Simulation summary

Ag-Au-Sn compound Ag2AuSn in P3m1 by vdW-DF-cx => volume 19 Å³/atom
Pd-Cu-Pb compound Pd2CuPb in P-6m2, at p = 4 GPa by DFT (LDA) => volume 16 Å³/atom
ordered In0.5Ga0.5P in P3m1, ε_[11-20] = +2%, uniaxial by GFN1-xTB (tight binding) => volume 24 Å³/atom
PbCd6HgSe8 (lead cadmium mercury selenide) in Pm, under biaxial strain of +1.5% in the (001) plane by MACE-MPA-0 (machine-learned potential) => volume 32 Å³/atom
TiFeO3 (titanium iron oxide) in R3c, under biaxial strain of -0.5% in the (0001) plane by DFT-PBE => volume 10 Å³/atom; vs lab value: unstrained TiFeO3 (R-3): volume 10.53 Å³/atom (diffraction)
GaBPSb in P3m1, under biaxial strain of -0.8% in the (10-10) plane by PET-MAD-S 1.6 (machine-learned potential) => volume 19 Å³/atom
Co2NiSi6 (cobalt nickel silicide) in Immm, at p = 5 GPa by PET-OMAD-S (machine-learned potential) => volume 12 Å³/atom
AgHg2GaS4 (silver mercury gallium sulfide) in Pmn21 by SevenNet-l3i5 (machine-learned potential) => volume 25 Å³/atom
Cd2MgSeTe2 in P3m1 by revPBE+D3(BJ) => volume 31 Å³/atom
Mg2ScTaO6 (magnesium scandium tantalum oxide) in Pmm2 by MACE-MPA-0 (machine-learned potential) => volume 14 Å³/atom
PbSnO2 in P4mm by rev-vdW-DF2 => volume 19 Å³/atom
ZnTiO3 in Pm-3m, at 8 GPa by DFT-PBE => volume 11 Å³/atom